DFT results

BaSrHf2O6 (space group R3), +1.5% shear strain between [0001] and [11-20] / DFT-HSE06 / calculated band gap: 6.1 eV
Zr₂Ti₂SiGe (space group Imma) / DFT-r2SCAN / calculated band gap: 0.0 eV
B₇N₄P₃ (space group I4̄m2) / DFT-r2SCAN / calculated band gap: 1.0 eV
B2 RuAl (space group Pm-3m), -3% uniaxial strain along [111] / r²SCAN-L / calculated band gap: 0.0 eV; vs expt.: unstrained RuAl (Pm-3m): band gap 0 eV (metallic, no gap)
GeSi₇ (space group P4̄3m), -1.2% uniaxial strain parallel to [111] / B1WC / calculated band gap: 0.9 eV
NbPtS₃Se (space group Pm) / HSE06+D3(BJ) / calculated band gap: 0.0 eV
WRu (space group Pm3̄m) / DFT-HSE06 / calculated band gap: 0.0 eV; vs expt.: WRu (phase not stated): band gap 0 eV (a metal, no gap)
cesium silver bismuth bromide (Cs₂AgBiBr₆) (space group Fm3̄m), under 1 GPa pressure / DFT-PBEsol / calculated band gap: 1.0 eV; vs expt.: Cs2AgBiBr6 (double perovskite, Fm-3m) at ambient pressure: band gap 2.1 eV (single crystal, indirect)
Li2Pd3O4 (space group Immm) / HISS / calculated band gap: 2.8 eV
Al3As2Sb (space group I-4m2) / DFT-PBEsol / calculated band gap: 1.1 eV
InBSb₂ (space group R3m) / DFT-HSE06 / calculated band gap: 0.0 eV
Rb2InAsI6 (space group R3), at 1 GPa / optB86b-vdW / calculated band gap: 0.0 eV
HfZrS₂Se₂ (space group P1) / GW (G0W0@HSE06) / calculated band gap: 1.6 eV
H₄MgCdO₄ (space group P1) / DD-r²SCANH / calculated band gap: 6.4 eV
cubic magnesium germanide / DFT-r2SCAN / calculated band gap: 0.4 eV; vs expt.: band gap 0.54 eV (antifluorite, 298 K, indirect)
Ba₃SrTa₂O₉ (space group P6₃/m) / r²SCAN+rVV10 / calculated band gap: 4.6 eV
Zn₈Al (space group I4/mmm) / HSE03 / calculated band gap: 0.0 eV
Si6CSn2Ge3 (space group C2), +1.6% biaxial strain in the (001) plane, other dimensions held / HISS / calculated band gap: 0.7 eV
TiGeO₄ (space group I4̄m2) / DFT-PBEsol / calculated band gap: 2.5 eV
PbC₂Si₅ (space group Cm) / DFT (LDA) / calculated band gap: 0.0 eV
LaY₃Pd₄O₁₀ (space group Pm), +2.4% (001) biaxial strain / DFT-r2SCAN / calculated band gap: 1.3 eV
Ca₃CdO₄ (space group Pmmm), -1.5% (001) biaxial strain / DD-r²SCANH / calculated band gap: 4.9 eV
LaAgZn₂ (space group R3̄m) / HISS+SOC / calculated band gap: 0.0 eV
IrPt₂Pd (space group P4/mmm) / r²SCAN+SOC / calculated band gap: 0.0 eV